First-principles data

MACE-MPA-0 (machine-learned potential) run on TaMo2CuAl7 in Cm, neutral vacant Mo site (Va_{Mo}) (next to 9 Al and 3 Cu), 33-atom supercell, referenced to the pure elements finished: energy of formation = 0.8 eV
HSE06@PBE run on H8AsPF2 in Cm finished: theoretical Eg = 6.1 eV
r2SCAN+rVV10 run on In3Ga3Se5Te in Cm (remark: doubtful: it includes the strain energy of another functional's geometry) finished: ΔHf = -0.6 eV atom⁻¹
r²SCAN run on Ge6Si in C2/m, substitutional P impurity at the Ge site (P_{Ge}) (site 4 of 6), 1 in every 36 substituted finished: lattice parameter a = 6.929 Å, cell length b = 3.991 Å, lattice constant c = 22.78 Å, average distance from the impurity site to the 4 nearest atoms = 2.394 Å, relative change in mean atomic volume = 0.052 %
GGA-PBEsol run on SnGeTe2 in R3m finished: lattice parameter a = 4.296 Å, lattice constant c = 43.03 Å
GGA-PBEsol run on xenotime-type ScAsO4 finished: theoretical density = 4.385 g/cm³, mean nearest-neighbour distance = 1.779 Å, lattice parameter a = 6.739 Å, lattice constant c = 6.132 Å, mean interatomic distance between arsenic and its 4 nearest neighbouring atoms = 1.706 Å; vs expt.: a = 6.71, c = 6.113 Å (zircon)
GGA-PBE run on ZrO2(1 0 0) slab in P4_2/nmc, 9.1 Å thin film finished: VBM depth below vacuum = 5.1 eV
r²SCAN run on GaB5Sb3As3 in Cm finished: ΔHf = 0.2 eV atom⁻¹
HSE06@PBE run on Sn2SiGeO8 in Imm2 finished: theoretical Eg = 3.2 eV
AM05 run on χ-WCo3(0001) slab, 6.1 Å thin film finished: magnetization M = 0.4 μB per atom
DFT-LDA run on fluorite-type CoSi2 finished: average DOS within approximately ±0.4 eV of the Fermi level = 0.346 states/eV per atom
PBE+D3 run on zinc blende ZnSe in F-43m finished: mean atomic volume = 23 Å^3/atom; vs expt.: volume = 22.76 Å³/atom (diffraction)
DFT-LDA run on CdHg3Te4 in P-43m finished: B0 = 47 GPa
HSE run on GeSiO4(0 1 0) slab in P2_12_12, 7.0 Å thin film finished: VBM depth below vacuum = 8.5 eV
r²SCAN run on alpha-FeF3 (remark: not the ground state) finished: largest local spin magnetic moment μ_spin = 4.328 Bohr magnetons; vs expt.: ordered moment = 4.45 μB (rhombohedral, for Fe, neutron diffraction)
GGA-PBEsol run on Al5Ga7C3 in P1 (remark: doubtful: it includes the strain energy of another functional's geometry) finished: excess enthalpy over a mechanical mixture of R-3m Ga4C and R-3m Al4C = -12.45 meV/atom
DFT-LDA run on SnPt3S4Se4 in P2/m (remark: doubtful: it includes the strain energy of another functional's geometry) finished: ΔHf = -0.4 eV atom⁻¹
GGA-PBE run on Bi2O2Se in I4/mmm, (101) surface, 3.7 Å film finished: theoretical smallest direct gap = 1.918 eV
DFT-LDA run on Hf2SiGe in Pmmm finished: average DOS within approximately ±0.4 eV of the Fermi level = 0.486 states/eV per atom
DFT-LDA run on K3Sb(0001) slab in P6_3/mmc, 16.0 Å thin film finished: theoretical smallest direct gap = 0.522 eV; vs expt.: K3Sb (hexagonal, Na3As type, P63/mmc): band gap = 1.1 eV (n-type)
r²SCAN run on wurtzite AlSb in P63mc, (11-20) surface, 13.1 Å film finished: VBM depth below vacuum = 5.1 eV; vs expt.: AlSb (phase not stated): ionisation energy = 5.22 eV (photothreshold)
WC run on Sr2CaPbO in P4/mmm (remark: doubtful) finished: GH = 40.98 GPa, polycrystalline Young's modulus (Hill) = 97.21 GPa, polycrystalline Poisson's ratio ν (Hill average) = 0.186, polycrystalline longitudinal elastic wave velocity vl = 4.303 km/s, transverse elastic wave velocity in the polycrystal = 2.672 km/s, Debye temperature from elastic constants = 298.4 K
PET-OMat-S (machine-learned potential) run on Ta2Nb3Mo in P-3m1 finished: B0 = 186 GPa
PBEsol+D3 run on BiSbSeTe2 in R3m, sheet, 1 layer (remark: doubtful) finished: VBM depth below vacuum = 5.2 eV
PBEsol+D3 run on GaAlNP in P3m1 (remark: doubtful: it includes the strain energy of another functional's geometry) finished: ΔHf = -0.4 eV atom⁻¹
GLLB-SC run on Sn2PtS2Se4 in Cm finished: conduction-band effective mass = 0.35 m0
PET-OMat-S (machine-learned potential) run on TaMo3N4 in C2/m finished: ΔHf = -0.6 eV atom⁻¹
PET-OMAD-S (machine-learned potential) run on CrB-type SrSi finished: mean atomic volume = 27 Å^3/atom; vs expt.: volume = 27.64 Å³/atom (diffraction)
PET-OMat-S (machine-learned potential) run on InAu2BiSb2 in R3m finished: C44 = 4.23 GPa
GGA-PBE run on Sc4InN5(1 1 0) slab in I4/mmm, 9.1 Å thin film finished: VBM depth below vacuum = 3.8 eV
GGA-PBE run on TaSe2 in C2/m, 2D form, 1-layer (remark: doubtful: it includes the strain energy of another functional's geometry) finished: ΔHf = -0.8 eV atom⁻¹
GGA-PBE run on WPtNi(0 1 0) slab in Imm2, 7.5 Å thin film finished: WF = 4.9 eV